Simulation summary

Pb3GeTe4 in P4/mmm by HSE06 hybrid DFT -> theoretical lowest direct bandgap 0.92 eV
K2SnO3 in Pnma by HSE06 hybrid DFT -> theoretical Eg 3.95 eV
orthorhombic Ag8 Fe1 Ge4 Hg3 O16 in Imm2 by r2SCAN meta-GGA (remark: the magnetic order is undecided) -> site magnetic moment (max.) 3.55 μ_B, μ0M 0.11 T, absolute spin polarisation at the Fermi level 76 %, E(lowest non-FM order) − E(FM) -6 meV per magnetic atom
tetragonal Sr3Ni2O6 (strontium nickel oxide) in I4/mmm, (001) slab by r2SCAN meta-GGA (remark: on (001), next to O and Sr) -> dissociation barrier of adsorbed H2 (r2SCAN) 0.46 eV, activation barrier Ea for dissociative adsorption of H2(g) calculated with the r2SCAN functional 0.372 eV, H2 dissociation TS energy (r2SCAN) 0.37 eV
tetragonal Hf2VTe2 (hafnium vanadium telluride) in I4/mmm by r2SCAN+rVV10 -> ρ 9.38 g/cm3, energy relative to competing phases 37 meV per atom, cohesive energy 5.28 eV per atom, density of states at the Fermi energy 0.46 per eV per atom
RbPO2NH in R-3 by r2SCAN meta-GGA -> formation enthalpy -1.68 eV per atom
rhombohedral NiCo8Rh15S32 (nickel cobalt rhodium sulfide) in R-3m by r2SCAN meta-GGA (remark: the magnetic order is undecided) -> site magnetic moment (max.) 2.11 μ_B, μ0M 0.01 T
trigonal Sc15CrC8 (scandium chromium carbide) in P3m1 by r2SCAN meta-GGA -> net magnetization 0.16 μB per atom
rhombohedral Bi6WO12 (bismuth tungsten oxide) in R-3 by r2SCAN meta-GGA -> volume 15.5 Å3/atom
tetragonal intermetallic Mg2ZrCu in P4/nmm by r2SCAN meta-GGA -> volume 19.6 Å3/atom
GdCdIn2 in Cmcm by r2SCAN meta-GGA -> net magnetization 0.00 μB per atom
RbAuSn3 in I4mm, (114) surface by r2SCAN meta-GGA -> surface energy 0.43 J/m2
orthorhombic YMoO3 (yttrium molybdenum oxide) in Pnma, gap: HSE06, wavelength: 589, thickness: 500 by r2SCAN+U with independent particles and HSE06's gap, where absorption reaches 1 per μm -> threshold energy hν for an absorption coefficient of 1 per micron 3.16 eV
trigonal La8 Nb1 O48 Sb7 Ti8(10-11) in P312 by r2SCAN meta-GGA -> surface energy 0.95 J/m2
monoclinic As1 F48 N15 S16 in Cm by HSE06+D3 -> theoretical Eg 4.45 eV
rhombohedral N32 Si15 W1(40-41) in R-3 by r2SCAN meta-GGA -> surface energy 3.04 J/m2
trigonal Sr3Pd2Zn2P4 (strontium palladium zinc phosphide) in P-3m1, (0001) slab by RPBE -> energy of hydrogen adsorption with the revised Perdew–Burke–Ernzerhof (RPBE) functional 0.34 eV
Ta4SiC2 in Cmcm, dilute As solute by r2SCAN meta-GGA -> E_sol(As) 0.46 eV, enthalpy of solution of As at saturation 0.94 eV, volume change per As solute atom 1.9 Å³
trigonal Bi1 Ga1 O6 Te1 in P312 by r2SCAN, of the electrons alone, at long wavelengths -> double refraction 0.014, index of refraction 2.154
CoTi7V16O32 in I-42m by r2SCAN+U -> formation enthalpy -2.62 eV per atom
hexagonal CsC8 (cesium carbide) in P6/mmm by r2SCAN meta-GGA -> ρ 2.96 g/cm3, energy relative to competing phases -20 meV per atom, cohesive energy 6.92 eV per atom, density of states at the Fermi energy 0.21 per eV per atom
NiCd in Fd-3m by r2SCAN meta-GGA -> net magnetization 0.23 μB per atom
Ba8Ti3Nb4O24 in P3m1 by HSE06 hybrid DFT -> electron complexity factor (HSE06) 1, effective mass m* of electrons along the axis of smallest mass from the HSE06 hybrid functional 0.92 m0, smallest HSE06-calculated vertical energy difference between the electron band and the next band near the CB edge 0.11 eV, assured electron complexity factor (HSE06) 1, assured electron density-of-states effective mass (HSE06) 1.38 m0, min[E_CB2(k) − E_CB1(k)] for k near the CBM (HSE06, up to 5 eV) 0.11 eV
tetragonal HfVSi (hafnium vanadium silicide) in P4/nmm, (111) slab by r2SCAN meta-GGA -> surface energy 2.42 J/m2
orthorhombic Er4PdTe3 (erbium palladium telluride) in Cmmm by r2SCAN+rVV10 -> formation enthalpy -1.34 eV per atom
orthorhombic Nb6GaC4 (niobium gallium carbide) in Cmcm by r2SCAN meta-GGA -> formation enthalpy -0.64 eV per atom
trigonal Al2 Ga3 La3 O14 Sn1 in P321 by HSE06 hybrid DFT -> theoretical lowest direct bandgap 5.65 eV, theoretical band gap including spin-orbit coupling 5.51 eV
orthorhombic AlCl3 (aluminum chloride) in Cmcm by r2SCAN meta-GGA -> K0 41 GPa
Th2N2Te in I4/mmm, (001) surface by r2SCAN+rVV10 -> ionisation energy 6.00 eV
monoclinic O9 P2 Te2 in Cc by HSE06 hybrid DFT -> theoretical lowest direct bandgap 5.19 eV, theoretical band gap including spin-orbit coupling 5.03 eV [observed: band gap = 4.3 eV]
ZrTiAs2 in P4/mmm by r2SCAN meta-GGA -> ρ 6.24 g/cm3, energy relative to competing phases 106 meV per atom, cohesive energy 5.12 eV per atom, density of states at the Fermi energy 0.54 per eV per atom
tetragonal intermetallic Zr2Co2In in P4/mbm by r2SCAN meta-GGA -> elongation of the crystal's equilibrium form 1.01, flatness of the Wulff construction 1, dominant facet family's share of the equilibrium crystal shape (ECS) area 35 %, ⟨γ⟩_Wulff 1.82 J/m2, energy of formation for a particle 5 nanometres in size -0.099 eV per atom, Wulff shape sphericity Ψ 0.96